Computed values

orthorhombic CoNi4Si10 (Immm), +3% strain along the [001] axis, no transverse cell relaxation; PBE; density of states within about 0.4 eV of the Fermi level: 0.255 states/eV per atom; energy relative to the unstrained cell: 8.479 meV/atom; uniaxial stress, positive in tension: 6.743 GPa
rhombohedral ordered In0.125Ga0.5Al0.375Sb (R3m), pressurized to 1 GPa; PBEsol; volume: 29.0 Å³ per atom
orthorhombic ScNbSi2 (Amm2), lattice parameters set to ScNbGe2 values; PBEsol; mean distance to the nearest neighbour: 2.665 Å; mean distance from the Si site to its 12 nearest neighbours: 2.947 Å
trigonal Pd7Ge2Si2 (P3m1), lattice parameters set to Ni7Ge2Si2 values; r2SCAN; density of states within about 0.4 eV of the Fermi level: 0.315 states/eV per atom
cubic NbC (F-43m), [111] axis strained uniaxially by +0.75%; r2SCAN; volume: 14.4 Å³ per atom [observed: unstrained NbC (Fm-3m): volume = 11.16 Å³/atom (diffraction)]
trigonal ordered GaTe0.25Se0.5S0.25 (P3m1); PBE+D4; calculated smallest direct gap: 0.336 eV
pyrite-type HInO2, Pa-3 starting geometry; HSE06@PBE; calculated band gap: 3.49 eV [observed: HInO2 (phase not stated): band gap = 3.7 eV]
GaBP2 (P3m1); PBE (remark: without LO-TO splitting); highest zone-center phonon frequency: 696 cm⁻¹
tetragonal MnFe (P4/mmm); WC (remark: doubtful); density of states within about 0.2 eV of the Fermi level: 1.453 states/eV per atom; mean Fermi velocity: 3.321 10⁵ m/s
InAlS3 (R-3c); MACE-MPA-0 (machine-learned potential); bulk modulus: 76 GPa
orthorhombic ordered Zr0.5Ti0.5O2 (Cmmm), (001) in-plane biaxial strain of -0.5%; PBEsol; hole mass (harmonic mean over directions): 1.946 m_e; energy relative to the unstrained cell: 0.760 meV/atom; mean in-plane stress, positive in tension: -1.804 GPa
hexagonal ZnGeN2 (P-6m2), lattice parameters set to ZnSiN2 values; PBE+D3(BJ); mean distance to the nearest neighbour: 1.830 Å; mean distance from the Ge site to its 3 nearest neighbours: 1.830 Å